Calculated properties

Task: estimate the hybrid DFT (HSE06) result for C40 CrSi2 (space group P6222) (-2% biaxial strain in the (0001) plane).
Answer: computed band gap 1.43 eV
As measured, unstrained CrSi2 (P6222) has a band gap of 0.35 eV.

Task: estimate the hybrid DFT (HSE06) result for TaZr$_{3}$C$_{2}$N$_{2}$ (space group Cmmm).
Answer: computed band gap 0.00 eV

Q: What does HISS give for VMoF6 (space group R-3) (+2.25% uniaxial strain along [11-20])?
A: The computed band gap is 3.75 eV.

Q: What does SG4 give for ordered Rb$_{0.5}$K$_{0.5}$Se$_{3}$ (space group C2/m)?
A: The computed band gap is 0.00 eV.

Task: estimate the DFT-PBEsol result for TiTaNbRu3 (space group P3m1).
Answer: computed band gap 0.00 eV

Task: estimate the hybrid DFT (HSE06) result for Cd$_{2}$Zr$_{3}$O$_{8}$ (space group C2/m).
Answer: computed band gap 4.82 eV

Q: What does DFT-PBEsol give for ordered Mg$_{0.8}$Zn$_{0.2}$S$_{0.8}$Te$_{0.2}$ (space group I$\bar{4}$)?
A: The computed band gap is 2.61 eV.

Q: What does r2SCAN+D4+SOC give for ordered Ga$_{0.25}$Al$_{0.75}$As$_{0.25}$Sb$_{0.75}$ (space group R3m)?
A: The computed band gap is 0.41 eV.